DFT results

When In3Cd3As2PSe3 (Cm) is calculated with an optimally tuned hybrid with spin-orbit coupling, the calculated band-gap energy is 0.95 eV.
We ran HSE06 hybrid DFT on HgMg3Te4 (P-43m) and found that its calculated band-gap energy is 1.99 eV.
In the lab, BP (zinc blende, F-43m) shows a band gap of 2.02 eV (single crystal, 298 K, indirect, photo-emf at Au contact). We ran HSE06 hybrid DFT on BP (P42/mnm) and found that its calculated band-gap energy is 1.07 eV.
When KAg23YNi7F48 (P-1) is calculated with r²SCAN+U, the calculated band-gap energy is 0.16 eV.
We ran HSE06 hybrid DFT on HfBiS3Cl (Pnma) and found that its calculated band-gap energy is 2.31 eV.
When MgIr2O4 (Fd-3m) is calculated with HSE06 hybrid DFT, the calculated band-gap energy is 2.92 eV.
When BAs3O6 (P-1) is calculated with HSE06 hybrid DFT, the calculated band-gap energy is 5.34 eV.
Experiment gives BiKS2 (R-3m) a band gap of 1.55 eV (powder, diffuse reflectance). When β-BiKS2 is calculated with HSE06 hybrid DFT, the calculated band-gap energy is 2.14 eV.
When Ga21Si2As21 (P1) is calculated with r²SCANh, the calculated band-gap energy is 1.37 eV.
We ran HSE06 hybrid DFT on SnTiCu2RbCsO6 (P21/m) and found that its calculated band-gap energy is 2.52 eV.
We ran HSE06 hybrid DFT on DyNaSe2 (R-3m) (remark: 4f levels left out) and found that its calculated band-gap energy is 2.61 eV.
When GeAs4S8 (F-43m) is calculated with HSE06 hybrid DFT, the calculated band-gap energy is 1.46 eV.
We ran r²SCAN+rVV10 on Rh12InSb10Se13 (P1) and found that its calculated band-gap energy is 0.00 eV.
When Be2BPN4 (I-42m) is calculated with r2SCAN meta-GGA, the calculated band-gap energy is 4.02 eV.
When Al2Be3ZnAg2Te8 (P1) is calculated with r²SCAN+rVV10, the calculated band-gap energy is 1.96 eV.
We ran HSE06+D3 on YTlSe2 (I4/mcm) and found that its calculated band-gap energy is 1.17 eV.
When CuLuSe2 (Pnma) is calculated with r2SCAN meta-GGA, the calculated band-gap energy is 1.61 eV.
We ran HSE06 hybrid DFT on SiTe2 (I-43m) and found that its calculated band-gap energy is 2.21 eV.
When SrLiSb (Pnma) is calculated with HSE06 hybrid DFT, the calculated band-gap energy is 1.20 eV.
When Cu4Ca3BaN4 (P-42m) is calculated with HSE06 hybrid DFT, the calculated band-gap energy is 0.90 eV.
When Mo3LiK3Se5 (P-1) is calculated with HSE06 hybrid DFT, the calculated band-gap energy is 1.17 eV.
In experiments on Be3N2 (Ia-3), the band gap is 3.8 eV (film, ellipsometry). We ran HSE06 hybrid DFT on β-Be3N2 and found that its calculated band-gap energy is 4.65 eV.
As measured, LaAlO3 (R-3c) has a band gap of 5.6 eV (perovskite). When rhombohedral LaAlO3 (R-3c) is calculated with HSE06 hybrid DFT, the calculated band-gap energy is 5.31 eV.
We ran HSE06 hybrid DFT on HfGe2O6 (C2/c) and found that its calculated band-gap energy is 5.90 eV.
When Be3HgTe4 (Pmn21) is calculated with HSE06 hybrid DFT, the calculated band-gap energy is 1.86 eV.
Experiment gives MoSe2 (P63/mmc) a band gap of 1.1 eV (2H, indirect, bulk). We ran r2SCAN meta-GGA on 2H-MoSe2 (P63/mmc) and found that its calculated band-gap energy is 1.19 eV.
When Gd2Mn2O7 (Ima2) is calculated with HSE06 hybrid DFT, the calculated band-gap energy is 3.10 eV.
When Al2Te2S (Cc) is calculated with r²SCAN+rVV10, the calculated band-gap energy is 2.67 eV.
We ran DD-RSH-CAM with spin-orbit coupling on Cu2Al2TeS3 (C2) and found that its calculated band-gap energy is 2.88 eV.
We ran HSE06 hybrid DFT on In6As2Se5S (Cm) and found that its calculated band-gap energy is 1.39 eV.
We ran HSE06 hybrid DFT on RbGaH3 (P-62m) and found that its calculated band-gap energy is 3.85 eV.
When Sc7NiS6 (R-3) is calculated with r2SCAN meta-GGA, the calculated band-gap energy is 0.00 eV.